crystal; space group; system; functional; remark; volume [Å³ per atom]; measured
ordered Ga₀.₅Al₀.₅P; P-4m2; -2.4% (100) biaxial strain; PET-OMat-S (machine-learned potential); -; 20.2; -
Re₂TeMoO₁₂; P4mm; -; GGA-PBEsol; -; 14.6; -
KTiOSe; Pmm2; -; SevenNet-0 (machine-learned potential); doubtful: it relaxed to a cell whose proportions differ from the given one's by over 8%; 24.4; -
MoRh; P4/mmm; -; GGA-PBEsol; -; 14.3; -
Ca2ScVO6; I4/m; +2% biaxial strain in the (001) plane; SevenNet-0 (machine-learned potential); -; 12.2; -
TiPdGe; P4/nmm; -; r²SCAN; -; 15.9; TiPdGe (P-62m): volume = 15.52 Å³/atom (293 K, diffraction)
Al₂Ga₂SbPAs₂; Aem2; -4.5% (010) biaxial strain; MACE-MPA-0 (machine-learned potential); -; 22.8; -
AlW₄Zr₂Ta; P4/mmm; -; GGA-PBE; -; 17.6; -
AlGa₄NP₄; R3m; -; r²SCAN; -; 18.2; -
CuBa₂Te₃; P-6; -; GGA-PBE; -; 49.6; -
GaB₃N₂P₂; Imm2; +1.6% (010) biaxial strain; MACE-MPA-0+D3(BJ) (machine-learned potential); -; 14.3; -
B4 MgO; -; +2% (11-20) biaxial strain; PET-OMat-S (machine-learned potential); -; 12.5; unstrained MgO (Fm-3m): volume = 9.35 Å³/atom (300 K, diffraction)
PbSiGe₂; R3m; -; PET-OMat-S (machine-learned potential); -; 27.3; -
InAgAsI; R3m; -1.5% (11-20) biaxial strain; SevenNet-l3i5 (machine-learned potential); -; 32.2; -
Co3Al4; C2/m; -; GGA-PBEsol; -; 13.8; -
ordered Zr₀.₅Ti₀.₅N; R-3m; +0.8% (0001) biaxial strain; GGA-PBE; -; 11.0; -